First-principles data

Q: What does DFT-LDA give for NbW₂MoSi₈ (Cmmm, No. 65)?
A: The calculated energy band gap is 0.00 eV.

Experiment gives CoAl (Pm-3m) a band gap of 0 eV (metallic, no gap).
Q: What does HSEsol give for cobalt aluminide (CoAl) (P2₁3, No. 198)?
A: The calculated energy band gap is 0.54 eV.

Q: What does HSE06 hybrid DFT give for Ti₅Ir (P4/mmm, No. 123)?
A: The calculated energy band gap is 0.00 eV.

Task: estimate the HSE06 hybrid DFT result for MgIn₂SeS₂Te (P1, No. 1) (keeping the MgGa₂SeS₂Te lattice).
Answer: calculated energy band gap 2.31 eV

Task: estimate the HSE06 hybrid DFT result for TbCuP₂ (I4̄m2, No. 119).
Answer: calculated energy band gap 0.00 eV

Task: estimate the rSCAN result for ScAlGa (Cmcm, No. 63).
Answer: calculated energy band gap 0.00 eV

Q: What does GGA-PBEsol give for Au10ZnAg (C2/m)?
A: The calculated energy band gap is 0.00 eV.

Task: estimate the r2SCAN meta-GGA result for PtAuAgIn (P42/mmc).
Answer: calculated energy band gap 0.00 eV

Task: estimate the HSEsol+SOC result for SrMgAu₂Sn₂ (P3̄m1, No. 164) (keeping the SrMgAu₂Ga₂ lattice).
Answer: calculated energy band gap 0.00 eV

Experiment gives unstrained PbO (phase not stated) a band gap of 2.8 eV.
Task: estimate the PBEsol+D3(BJ) result for lead(II) oxide (PbO) (Imm2, No. 44) (biaxial ε∥ = +0.8%, (001) plane).
Answer: calculated energy band gap 1.16 eV

Q: What does MGGAC give for Mn₂AsPSe₈ (P1̄, No. 2)?
A: The calculated energy band gap is 0.00 eV.

Task: estimate the M06-SX result for Ga₅AlP₄As₂ (P3m1, No. 156) (+2% axial strain in the [112̄0] direction).
Answer: calculated energy band gap 1.14 eV

Task: estimate the r2SCAN meta-GGA result for PNO (Cc, No. 9) (biaxial ε∥ = +2%, (001) plane).
Answer: calculated energy band gap 5.73 eV

Task: estimate the LDA (VWN) result for NiMoO₃ (R3̄, No. 148).
Answer: calculated energy band gap 0.00 eV

Q: What does GGA-PBEsol give for Cs₃Ag₂Cl (P4/mmm, No. 123) (remark: doubtful: the gap is so narrow that the bands may be crossed or inverted)?
A: The calculated energy band gap is 0.11 eV.

Q: What does evGW0@PBEsol give for Au₃TaSe₄ (P4̄3m, No. 215)?
A: The calculated energy band gap is 0.96 eV.

Q: What does rev-vdW-DF2 give for Hf₃Pt₂SSe₉ (P3m1, No. 156) (+0.5% axial strain in the [11̄00] direction)?
A: The calculated energy band gap is 0.21 eV.

Q: What does HSE06 hybrid DFT give for TaNb₂N₃ (P4/mmm, No. 123)?
A: The calculated energy band gap is 0.00 eV.

Q: What does DFT-LDA give for CdMg₂STe₂ (C222, No. 21)?
A: The calculated energy band gap is 0.47 eV.

Q: What does vdW-DF3-opt1 give for In2AlGaS2Te2 (Pm)?
A: The calculated energy band gap is 0.67 eV.

Q: What does OFR2 give for YPdP (P6₃/mmc, No. 194) (biaxial ε∥ = +2%, (0001) plane)?
A: The calculated energy band gap is 0.00 eV.

Q: What does r2SCAN meta-GGA give for SrPt₂B₂C (I4/mmm, No. 139)?
A: The calculated energy band gap is 0.00 eV.

Task: estimate the DFT-LDA result for KSrSb (F-43m).
Answer: calculated energy band gap 1.15 eV

Task: estimate the QSGW result for KF₂H (P6₃/mmc, No. 194).
Answer: calculated energy band gap 12.89 eV

Q: What does HSE06 hybrid DFT give for Rb₂AgTlI₄ (P2/m, No. 10) (keeping the Rb₂KTlI₄ lattice)?
A: The calculated energy band gap is 3.81 eV.

Q: What does r2SCAN+D3(BJ) give for Ca₅B₃O₉F (Cm, No. 8) (-0.75% axial strain in the [010] direction)?
A: The calculated energy band gap is 4.91 eV.

In the lab, Pb2WO5 (C2/c) shows a band gap of 3.4 eV (powder, UV/Vis reflectance edge).
Q: What does HSE06 hybrid DFT give for Pb2WO5 (C2/c)?
A: The calculated energy band gap is 3.00 eV.

Task: estimate the r2SCAN meta-GGA result for Be₂SSe (P4̄m2, No. 115) (biaxial ε∥ = +2%, (100) plane).
Answer: calculated energy band gap 2.88 eV

Experimentally, unstrained Se (P3121) has a band gap of 1.8 eV (0 K).
Q: What does r2SCAN+D3(BJ) give for trigonal selenium (+1% axial strain in the [0001] direction)?
A: The calculated energy band gap is 1.01 eV.

Q: What does HSE06 hybrid DFT give for Na₂SrSbF (P4/mmm, No. 123) (keeping the Na₂SrBiF lattice)?
A: The calculated energy band gap is 1.42 eV.

Experimentally, unstrained WSe2 (2H, P63/mmc) has a band gap of 1.2 eV (bulk, indirect).
Task: estimate the DD-r2SCANH result for 2H-tungsten diselenide (sheared by +1.5% between the [112̄0] and [0001] axes).
Answer: calculated energy band gap 1.52 eV

Q: What does HSE06 hybrid DFT give for GaAl3N3P (Amm2) (-1.5% uniaxial strain along [010], other dimensions held)?
A: The calculated energy band gap is 0.48 eV.